First-principles data

r2SCAN run on high quartz (silicon dioxide), uniaxial strain ε = +0.5% along [11-20] finished: volume = 14 Å³ per atom [experiment: unstrained SiO2 (P6222): volume = 13.23 Å³/atom (diffraction)]
PBE run on S5TaV [I4mm] finished: volume = 32 Å³ per atom
PBE+D3(BJ) run on t-tellurium, (0001) biaxial strain, ε = +2.4% finished: lowest optical phonon at the zone centre (negative if imaginary) = 83.94 cm⁻¹
SevenNet-l3i5 (machine-learned potential) run on Ga2InLuO6 [P-3m1] finished: shear modulus (Hill average) = 73.17 GPa, Young's modulus (Hill average) = 191.5 GPa, elastic constant C11 = 250.1 GPa, elastic constant C12 = 123.5 GPa, elastic constant C13 = 127.8 GPa, elastic constant C33 = 245.4 GPa